1. Co4Ga3Ge [R3]: r²SCAN mean density of states in a window of roughly ±0.2 eV centred on EF 0.689 states/eV per atom, spin polarization around the Fermi energy -65.52 %, maximum atom-resolved spin moment 0.986 μB
2. Fe3Ge [Fm-3m]: WC mean density of states in a window of roughly ±0.2 eV centred on EF 0.786 states/eV per atom, mean carrier speed at the Fermi energy 2.680 10⁵ m/s, spin polarization around the Fermi energy -15.43 %, maximum atom-resolved spin moment 2.514 μB; vs lab value: Fe3Ge (Pm-3m): ordered moment = 2.2 μB (for Fe, magnetization and Mossbauer spectroscopy)
3. orthorhombic Ag3Y2LaMg3 [Amm2]: r²SCAN mean density of states in a window of roughly ±0.2 eV centred on EF 0.801 states/eV per atom
4. CrCo3S4 [P-43m]: GGA-PBEsol (remark: doubtful: the average over energy may be far from the value at the Fermi level itself, and can even change the other way) mean density of states in a window of roughly ±0.2 eV centred on EF 0.864 states/eV per atom